DFT results

Ti2SiGe in Pmmm, No. 47, -0.8% [100] uniaxial strain by MACE-MPA-0 (machine-learned potential) => energy relative to the unstrained cell 0.290 meV/atom, uniaxial stress, positive in tension -0.754 GPa
CO2 (carbon dioxide) in P4_2/mnm, No. 136 by DFT (PBEsol) => energy relative to the P6222 structure 745.4 meV/atom
GaBAs2 in P-4m2, No. 115 by GW (G0W0@PBE) => computed smallest direct gap 1.240 eV
YCoGa9 in P63/mmc by DFT (PBE) => largest spin moment on one atom 0.000 μB
InAlSb2 in R3m, No. 160, -2% [0001] uniaxial strain by SevenNet-0+D3(BJ) (machine-learned potential) (remark: without LO-TO splitting) => highest zone-center phonon 292 cm-1
Cd2SSe in P4/mmm, No. 123 by DFT (PBEsol) (remark: without LO-TO splitting) => highest zone-center phonon 199 cm-1
Ga2AlAs3 in I-4m2, No. 119 by PW91 => bulk modulus 64 GPa
matlockite PbFCl, at 6 GPa by PBE0 => computed band gap 5.16 eV [experiment: PbFCl (P4/nmm) at ambient pressure: band gap 5.2 eV (single crystal, reflection spectroscopy)]
Sn5Bi3 in R3m by PW91 => density of states within about 0.2 eV of the Fermi level 0.503 states/eV per atom
W3MoS8 in P-6m2, No. 187, +2.4% (0001) biaxial strain, out-of-plane dimension fixed by GFN1-xTB (tight binding) => electron effective mass 0.80 m_e
Al3P2As in P-3m1, +1% biaxial strain in the (0001) plane by DFT (r2SCAN) => density of states within about 0.2 eV of the Fermi level 0.275 states/eV per atom, energy relative to the unstrained cell 2.112 meV/atom, mean in-plane stress, positive in tension 1.977 GPa
Ni5Ge3 in C2/c, -3% biaxial strain in the (100) plane by PET-MAD-S 1.6 (machine-learned potential) => volume 11.8 Å³/atom
Nb3Zn in Pmm2, No. 25 by DFT (PBEsol) (remark: doubtful) => mean Fermi velocity 3.014 10⁵ m/s
HgZnO2 in P3m1, No. 156 by DFT (PBEsol) => volume 14.1 Å³/atom
BiSbSTe2 in Pm, No. 6 by DFT (PBEsol) => lattice constant a 7.257 Å, lattice constant b 4.196 Å, lattice constant c 10.38 Å, density 6.715 g/cm³, mean distance to the nearest neighbour 2.826 Å, β of the conventional cell 104.7 °
BaCl2 (barium chloride) in Fm-3m, No. 225, with the lattice vectors of SrCl2 by DFT (PBEsol) => computed smallest direct gap 5.574 eV
Fe3Co2Ni in Cmmm, No. 65, +1.5% isotropic strain within the (010) plane by MACE-MPA-0 (machine-learned potential) (remark: doubtful: it relaxed to a cell whose proportions differ from the given one's by over 8%) => volume 11.9 Å³/atom
Pb2AlNbO6 in P4/mmm, No. 123, -1% isotropic strain within the (001) plane by MACE-MPA-0 (machine-learned potential) => energy relative to the unstrained cell 2.422 meV/atom, mean in-plane stress, positive in tension -3.079 GPa
Li2Co3SbO8 in R-3m by PW91 (remark: doubtful: it includes the strain energy of another functional's geometry) => formation energy -1.45 eV/atom
zinc-blende cadmium telluride in F-43m, No. 216 by DFT (PBEsol) => shear modulus (Hill average) 14.15 GPa, Young's modulus (Hill average) 38.09 GPa, elastic constant C11 52.74 GPa, elastic constant C12 35.66 GPa, elastic constant C44 19.84 GPa [experiment: shear modulus 14.2 GPa, Young's modulus 37 GPa (zincblende), C11 55.7 GPa (zincblende, 77 K), C12 36.7 GPa (cubic), C44 19.94 GPa (zincblende, 298 K)]
Ba2Mn7F18 in P-1, No. 2 by DFT (r2SCAN) => magnetic moment 0.18 μB/atom
Co3Ni4Sn4 in P3m1, No. 156 by DFT (PBEsol) => formation energy -0.08 eV/atom
IrMn in P4/mmm, No. 123, -1.2% isotropic strain within the (001) plane by SCAN => magnetic moment 0.00 μB/atom
Zr2CSn MAX phase, -1.5% isotropic strain within the (0001) plane by DFT (PBEsol) => density of states within about 0.2 eV of the Fermi level 0.393 states/eV per atom, energy relative to the unstrained cell 5.713 meV/atom, mean in-plane stress, positive in tension -3.604 GPa